The (0001) surface of Zr3Al (P63/mmc) (5.0 Å film) was studied in optB86b-vdW, where its density of states within about 0.2 eV of the Fermi level equals 1.995 states/eV per atom.

Ge₂Sb₂S₅ (No. 164) was studied in rev-vdW-DF2, where its formation energy equals -0.35 eV per atom.

Within r²SCAN, a vanadium atom occupying a W lattice site in cubic Laves phase HfW₂ (sublattice concentration 1/16) is found to have a substitution energy of 0.01 eV.

The (11-20) surface of NaLi5P2 (P3m1) (8.6 Å film) was studied in GGA-PBEsol, where its calculated smallest direct gap equals 0.991 eV.

Ca₃Ag₃AsP₂ (No. 189) was studied in r²SCAN, where its volume equals 20.4 Å³ per atom.

Within GGA-PBEsol, a neutral P vacancy (V_P) (site 1 of 4) in Ga₃P₂As (No. 1) (pure-element reservoirs, 24-atom supercell) is found to have a formation energy of 2.84 eV.

A sheet of BiInSe3 (R3m) (1 layer) was studied in PBE+D3(BJ) (remark: doubtful), where its electron affinity equals 4.55 eV.

ordered Cd₀.₈Zn₀.₂S₀.₆Se₀.₄ (No. 8) was studied in r²SCAN, where its mean electron effective mass equals 0.13 electron masses.

Within r2SCAN+rVV10, a sheet of GaS (P-6m2) (4 layers) is found to have a calculated smallest direct gap of 2.316 eV. In the lab, bulk GaS (phase not stated) shows a smallest direct gap of 3.05 eV (single crystal, 77 K).

Within GGA-PBE, CuO (P42/mmc) is found to have a density of states within about 0.2 eV of the Fermi level of 0.541 states/eV per atom and a mean Fermi velocity of 3.064 10⁵ m/s.

Within CHGNet 0.3.0 (machine-learned potential), the (100) face of BiVO₄ (bismuth orthovanadate) (No. 125) (8.4 Å thick) is found to have a surface energy of 0.18 J/m².

A sheet of WMoS4 (Cm) (2 layers) was studied in LDA, where its hole mass (harmonic mean over directions) equals 0.899 m_e.

A sheet of Sb2SeTe2 (R3m) (2 layers) was studied in vdW-DF-C09, where its calculated smallest direct gap equals 0.428 eV. When bulk Sb2SeTe2 (R-3m) is measured, the band gap is 0.34 eV (296 K, optical transmission).

Within non-SCC DFTB (tight binding), SiO₂ (silicon(IV) oxide) (No. 9) is found to have a volume of 14.3 Å³ per atom. In experiments on it, the volume is 14.65 Å³/atom (diffraction).

Within GGA-PBEsol, ordered Mg₀.₄Cd₀.₂Zn₀.₄O (No. 8) is found to have a calculated widest gap near the Fermi level of 1.068 eV and a calculated gap between filled and empty levels of 1.068 eV.

Within r²SCAN, neutral Hf on the Cu site (Hf_Cu) in C11b Hf₂Cu (Cu-rich chemical potentials, 27 atoms per supercell, biaxial ε∥ = -0.8% in (001)) is found to have a formation energy of 2.99 eV.

Rh₂Cu₃Al₅ (No. 8) was studied in MACE-MPA-0 (machine-learned potential), where its shear modulus (Hill average) equals 61.31 GPa and its Young's modulus (Hill average) equals 159.0 GPa.

A F atom occupying an O lattice site (F_O) (next to 2 Cd, 2 Mg and 2 Zn) in ordered Mg₀.₅Cd₀.₂₅Zn₀.₂₅O (No. 65) (6.25% F-doped, under -2% (110) epitaxial strain) was studied in GGA-PBEsol, where its lattice constant a equals 6.101 Å, its lattice constant b equals 6.423 Å, its lattice constant c equals 4.314 Å, its mean distance from the doped site to its 6 nearest neighbours equals 2.289 Å and its change in volume per atom equals 1.527 %.

CdBiO2Cl (P21/m) was studied in HSE06@PBE, where its calculated band gap equals 3.99 eV.

TaVW₂O₁₁ (No. 160) was studied in LDA, where its formation energy equals -2.59 eV per atom.

The (112̄0) face of MgSiN₂ (magnesium silicon nitride) (No. 166) (7.1 Å thick) was studied in GGA-PBEsol, where its ionization potential equals 4.16 eV.

A Sb atom occupying a Ta lattice site (Sb_Ta) in ordered Ta₀.₅Nb₀.₅N (No. 25) (doped with 25% Sb, biaxially strained by -1% in the (010) plane ({11-20} in parent hexagonal indices)) was studied in GGA-PBEsol, where its density of states within about 0.4 eV of the Fermi level equals 0.127 states/eV per atom.

Within HSE06@PBE, the (112̄0) face of GaBNP (No. 160) (6.4 Å thick) is found to have a calculated smallest direct gap of 2.120 eV.

ordered Mg₀.₂Cd₀.₈O (No. 8) was studied in GGA-PBEsol, where its mean distance from Cd to its 4 nearest neighbours equals 2.186 Å.